formula, space group, case, functional, remark, result, experimental value
Zr8AgAuIn2, C2/m, +2% biaxial strain in the (001) plane, PET-MAD-S 1.6 (machine-learned potential), doubtful: it relaxed to a cell whose proportions differ from the given one's by over 8%; without LO-TO splitting, maximum zone-center phonon frequency (no LO-TO splitting) 202 cm⁻¹, -
La3P2S, P-3m1, -, PBEsol+D3(BJ), -, volume 25.1 A^3/atom, -
CaMgZnAl, F-43m, at 1.5 GPa, DFT (LDA), without LO-TO splitting, maximum zone-center phonon frequency (no LO-TO splitting) 276 cm⁻¹, -
SrTaO3, P4/mbm, -, DFT-r2SCAN, -, ΔHf -3.12 eV per atom, -
Mo3S4SeTe, Cm, at 2 GPa, HSE06+D3(BJ), -, theoretical minimum direct band gap 1.898 eV, -
GeO2 (germanium oxide), P21/c, -, DFT-HSE06, without LO-TO splitting, maximum zone-center phonon frequency (no LO-TO splitting) 991 cm⁻¹, "GeO2 (rutile-type, P42/mnm): highest zone-centre phonon 873 cm⁻¹ (300 K, micro-Raman spectroscopy)"
ZnNbCu4, F-43m, on the lattice of MgNbCu4, DFT-HSE06, -, min. optical phonon freq. at Γ (imag. as negative) 64.43 cm⁻¹, -
CaScZnGa, F-43m, -, SCAN+rVV10, -, DOS within ~0.2 eV of EF 0.479 states/eV per atom; Fermi-surface average of vF 4.898 10⁵ m/s, -